Simulation summary

compound & symmetry & measured & theory & result \\
\hline
Al2TeSe & R3m, rhombohedral & - & vdW-DF-C09 & elastic constant C13 10.75 GPa; elastic constant C33 33.33 GPa; elastic constant C44 6.33 GPa \\
wurtzite gallium(III) phosphide & - & GaP (F-43m): Poisson's ratio = 0.244 (isotropic average of measured elastic constants), Knoop hardness = 9.45 GPa (25 g load, varies by ±1550 MPa with indenter orientation), longitudinal speed of sound = 6.33 km/s & PBEsol & elastic constant C13 35.41 GPa; elastic constant C33 188.3 GPa; elastic constant C44 42.62 GPa; Poisson's ratio (Hill average) 0.242; Vickers hardness (empirical estimate) 7.927 GPa; longitudinal speed of sound in a polycrystal 6.088 km/s \\
hcp Co & P63/mmc & C13 = 103 GPa (hexagonal, single crystal, 298 K, adiabatic), C33 = 358 GPa (hexagonal, single crystal, 298 K, adiabatic), C44 = 75.5 GPa (hcp, single crystal, 298 K), ordered moment = 1.72 μB (for Co, 0 K, neutron diffraction), Poisson's ratio = 0.32 (single crystal, Voigt-Reuss average of measured single-crystal constants), longitudinal speed of sound = 5.73 km/s (298 K) & LDA & elastic constant C13 146.6 GPa; elastic constant C33 496.5 GPa; elastic constant C44 116.2 GPa; largest spin moment on one atom 1.573 μB; Poisson's ratio (Hill average) 0.293; longitudinal speed of sound in a polycrystal 6.705 km/s \\
ScGa2AlN4 & P-42m, tetragonal & - & PBE & elastic constant C13 133.0 GPa; elastic constant C33 219.8 GPa; elastic constant C44 104.3 GPa; Poisson's ratio (Hill average) 0.303; longitudinal speed of sound in a polycrystal 7.607 km/s; transverse speed of sound in a polycrystal 4.047 km/s \\
In2SeS & P-3m1, trigonal & - & PBE+D3 & elastic constant C13 15.27 GPa; elastic constant C33 43.57 GPa; elastic constant C44 9.58 GPa; Poisson's ratio (Hill average) 0.286 \\
MgCdZnTe3 & P3m1, trigonal & - & PBE & elastic constant C13 23.68 GPa; elastic constant C33 67.54 GPa; elastic constant C44 12.75 GPa; Poisson's ratio (Hill average) 0.322; longitudinal speed of sound in a polycrystal 3.421 km/s; transverse speed of sound in a polycrystal 1.752 km/s \\
Mg3CdZn2Te6 & P3m1, trigonal & - & PBEsol & elastic constant C13 27.38 GPa; elastic constant C33 71.98 GPa; elastic constant C44 11.84 GPa; Poisson's ratio (Hill average) 0.343; longitudinal speed of sound in a polycrystal 3.559 km/s; transverse speed of sound in a polycrystal 1.740 km/s \\
γ-MoC & P-6m2 & - & PBE & elastic constant C13 163.2 GPa; elastic constant C33 849.6 GPa; elastic constant C44 252.6 GPa; Drude plasma energy (mean over directions) 4.137 eV; Drude plasma energy (in the basal plane) 4.308 eV; Drude plasma energy (along c) 3.771 eV \\
ReSSe & R3m, rhombohedral & - & r2SCAN+rVV10 & elastic constant C13 36.73 GPa; elastic constant C33 55.15 GPa; elastic constant C44 11.60 GPa; Poisson's ratio (Hill average) 0.322 \\
ZrTaC2 & P4/mmm, tetragonal & - & LDA & elastic constant C13 119.2 GPa; elastic constant C33 679.8 GPa; elastic constant C44 188.6 GPa; Poisson's ratio (Hill average) 0.211; longitudinal speed of sound in a polycrystal 7.461 km/s; transverse speed of sound in a polycrystal 4.517 km/s \\
hcp elemental silver & - & Ag (Fm-3m): longitudinal speed of sound = 3650 m/s, or 3.65 km/s (298 K); Ag (fcc, Fm-3m): Poisson's ratio = 0.37, transverse speed of sound = 1690 m/s, or 1.69 km/s & PBE & elastic constant C13 62.11 GPa; elastic constant C33 151.6 GPa; elastic constant C44 25.00 GPa; Poisson's ratio (Hill average) 0.359; longitudinal speed of sound in a polycrystal 3.559 km/s; transverse speed of sound in a polycrystal 1.668 km/s \\
MgZnSe2 & P3m1, trigonal & - & r²SCAN & elastic constant C13 35.95 GPa; elastic constant C33 101.0 GPa; elastic constant C44 17.73 GPa; Poisson's ratio (Hill average) 0.330; longitudinal speed of sound in a polycrystal 4.496 km/s; transverse speed of sound in a polycrystal 2.264 km/s \\
wurtzite aluminium nitride & - & C13 = 99 GPa, C33 = 388.5 GPa (single crystal, ultrasonic pulse-echo), C44 = 118 GPa & PBE & elastic constant C13 99.73 GPa; elastic constant C33 352.3 GPa; elastic constant C44 110.1 GPa \\
wurtzite AlP & P63mc & AlP (F-43m): microindentation hardness = 5.5 GPa & LDA & elastic constant C13 47.82 GPa; elastic constant C33 178.6 GPa; elastic constant C44 36.92 GPa; Poisson's ratio (Hill average) 0.284; Vickers hardness (empirical estimate) 6.869 GPa; longitudinal speed of sound in a polycrystal 7.938 km/s \\
Zn4Se3Te & P3m1, trigonal & - & r²SCAN & elastic constant C13 33.45 GPa; elastic constant C33 119.3 GPa; elastic constant C44 23.20 GPa; Poisson's ratio (Hill average) 0.298; longitudinal speed of sound in a polycrystal 4.253 km/s; transverse speed of sound in a polycrystal 2.279 km/s \\
YAlN2 & P3m1, trigonal & - & PBEsol & elastic constant C13 117.2 GPa; elastic constant C33 198.7 GPa; elastic constant C44 29.85 GPa; Poisson's ratio (Hill average) 0.368; longitudinal speed of sound in a polycrystal 6.739 km/s; transverse speed of sound in a polycrystal 3.082 km/s \\
delta-WN & P-6m2 & - & PBE & elastic constant C13 256.8 GPa; elastic constant C33 704.5 GPa; elastic constant C44 112.5 GPa; Poisson's ratio (Hill average) 0.307; longitudinal speed of sound in a polycrystal 6.124 km/s; transverse speed of sound in a polycrystal 3.234 km/s \\
In2GaAlO6 & R3 & - & PBE & elastic constant C13 85.59 GPa; elastic constant C33 230.8 GPa; elastic constant C44 67.79 GPa; Poisson's ratio (Hill average) 0.290; longitudinal speed of sound in a polycrystal 6.494 km/s; transverse speed of sound in a polycrystal 3.530 km/s \\
In3GaSe4 & P3m1, trigonal & - & PBE+D3(BJ) & elastic constant C13 11.37 GPa; elastic constant C33 37.65 GPa; elastic constant C44 8.53 GPa \\
InGaS2 & P-6m2 & - & PBE+D3(BJ) & elastic constant C13 11.94 GPa; elastic constant C33 38.33 GPa; elastic constant C44 11.16 GPa \\
AgCuCl2 & P3m1, trigonal & - & LDA & elastic constant C13 60.18 GPa; elastic constant C33 108.7 GPa; elastic constant C44 5.93 GPa \\
N-melilite La2Si3N4O3 & - & - & r²SCAN & elastic constant C13 96.71 GPa; elastic constant C33 253.3 GPa; elastic constant C44 80.37 GPa; Poisson's ratio (Hill average) 0.269; longitudinal speed of sound in a polycrystal 7.532 km/s; transverse speed of sound in a polycrystal 4.236 km/s \\
Ba2VTaO6 & P4/mmm, tetragonal & - & PBEsol & elastic constant C13 86.99 GPa; elastic constant C33 281.4 GPa; elastic constant C44 106.7 GPa; largest spin moment on one atom 1.529 μB \\
Cd4Mg2S5Te & P3m1 & - & PBE & elastic constant C13 32.64 GPa; elastic constant C33 83.92 GPa; elastic constant C44 14.04 GPa; Poisson's ratio (Hill average) 0.346; longitudinal speed of sound in a polycrystal 4.193 km/s; transverse speed of sound in a polycrystal 2.034 km/s \\